First-principles data

NiCu5 (space group P2/m)
functional: PBEsol
electronic DOS in a window of about ±0.2 eV centered on the Fermi energy: 0.448 states/eV per atom

ordered SnSe1.75S0.25 (space group R3m)
functional: PET-OMat-S (machine-learned potential)
heat of formation: -0.35 eV per atom

PdPtF6 (space group R-3)
functional: PBE
heat of formation: -1.22 eV per atom

Sr4HfNb3O12 (space group P-1)
functional: SevenNet-0 (machine-learned potential)
cell volume per atom: 13.6 Å3/atom

H2Al2SO3, neutral Al vacancy (4-fold site) in a sheet, 32-atom cell
functional: vdW-DF-C09
remark: doubtful
CBM depth below vacuum: 5.74 eV

rutile GeO2 (space group P4_2/mnm), (001) surface, thickness t = 4.3 Å
functional: PBEsol
ionization potential: 6.91 eV

TiV7Al4C4 (space group Pm)
functional: optB88-vdW
remark: doubtful: it includes the strain energy of another functional's geometry
heat of formation: -0.58 eV per atom

Zr3PtS4Te4 (space group Pm)
functional: rVV10
electronic DOS in a window of about ±0.4 eV centered on the Fermi energy: 0.246 states/eV per atom

BaGa2As2 (space group P2_1/c), (010) surface, thickness t = 15.2 Å
functional: PBE
mean nearest-neighbor separation: 2.646 Å
vertical distance between the film's topmost and bottommost nuclei: 13.68 Å
shortest nearest-neighbor distance: 2.321 Å

MgNi2O4 (space group I4_1/a)
functional: PBEsol
total magnetic moment per atom: 0.29 μB per atom

In2GaAlAs4 (space group Cm), (010) surface, thickness t = 6.3 Å
functional: PBE
CBM depth below vacuum: 4.58 eV

La3Sn (space group Pm-3m), Cd substitutional on Sn, substituted fraction x = 1/8
functional: PBE
lattice parameter a: 5.050 Å
mean dopant-site bond length (CN = 12): 3.610 Å
volumetric strain based on volume per atom: 0.151 %

SrPd2As2 (space group I4/mmm)
functional: PBEsol
heat of formation: -0.78 eV per atom

LiH (space group R-3m), neutral Li interstitial, (111)-oriented, in-plane biaxial strain of -2.4%, supercell size 54 atoms
functional: PBEsol
greatest distance moved by any host atom: 0.449 Å

elpasolite Cs2KScCl6 (space group Fm-3m), (110) surface, thickness t = 11.7 Å
functional: PBE
E_surf: 0.17 J/m2

ordered Ga0.5Al0.5N (space group P3m1), (11-20) surface, thickness t = 9.5 Å
functional: HSE06@PBE
theoretical electronic band gap: 3.47 eV

umangite (Cu3Se2), (100) surface, thickness t = 12.5 Å
functional: r2SCAN+D3(BJ)
remark: doubtful: it includes the strain energy of another functional's geometry
E_surf: 1.38 J/m2

Cu2InAlO4 (space group P-3m1), (10-10) surface, thickness t = 5.3 Å
functional: PBE+D3(BJ)
remark: doubtful: it includes the strain energy of another functional's geometry
E_surf: 0.98 J/m2

Cs2Mn3S4 (space group Ibam)
functional: LDA
remark: not the ground state; doubtful: the moment doesn't fit the electron count, so bands are partly filled on this k-mesh
largest on-site spin moment: 4.024 μ_B

rhombohedral perovskite BiAlO3, (11-20) surface, thickness t = 8.1 Å
functional: PBE
mean nearest-neighbor separation: 1.928 Å
vertical distance between the film's topmost and bottommost nuclei: 7.925 Å
shortest nearest-neighbor distance: 1.798 Å

Ta3HfNbC5 (space group Cm)
functional: MACE-MPA-0 (machine-learned potential)
polycrystalline shear wave velocity: 2.369 km s⁻¹
Debye temperature from elastic constants: 348.1 K

Zn2SeTe (space group P2)
functional: HSEsol
theoretical electronic band gap: 1.34 eV
lab value: ZnSe0.5Te0.5 (alloy, F-43m): band gap 2.3 eV

wurtzite ZnO, (10-10) surface, thickness t = 8.4 Å
functional: PBEsol
ionization potential: 5.86 eV
lab value: ionisation energy 8 eV ((10-10) face)

Ga2AlIn3P4As2 (space group Cm)
functional: PBEsol
remark: doubtful
relative permittivity εr (electronic contribution, averaged over directions): 11.67
long-wavelength index of refraction (isotropic average): 3.416

BiSbSe3 (space group Cm), sheet, 2 layers
functional: PBE+D3(BJ)
cleavage energy Ecl: 0.41 J/m2

β-TiCl3, neutral Cl interstitial, periodic cell with 24 atoms
functional: PBE+D3(BJ)
largest on-site spin moment: 0.000 μ_B

SnPtSSe3 (space group C2/m), two-dimensional structure, 1-layer
functional: GLLB-SC
theoretical electronic band gap: 1.38 eV

Y2Sc2InN5 (space group I4/mmm)
functional: PBE
remark: doubtful: it includes the strain energy of another functional's geometry
heat of formation: -1.37 eV per atom

ordered AlP0.5Sb0.5 (space group R3m), (11-20) surface, thickness t = 8.2 Å
functional: PET-MAD-S 1.6 (machine-learned potential)
E_surf: 0.64 J/m2

tetragonal SiS2, (110) surface, thickness t = 17.1 Å
functional: PBE+D3(BJ)
ionization potential: 6.67 eV

InGa3Se4 (space group P21/m), sheet, 3 layers
functional: r2SCAN+D4
cleavage energy Ecl: 0.23 J/m2

Ge3N4, (0001)-oriented film, with a thickness of about 8 Å
functional: PBE0@PBE
theoretical direct gap Eg,dir: 2.581 eV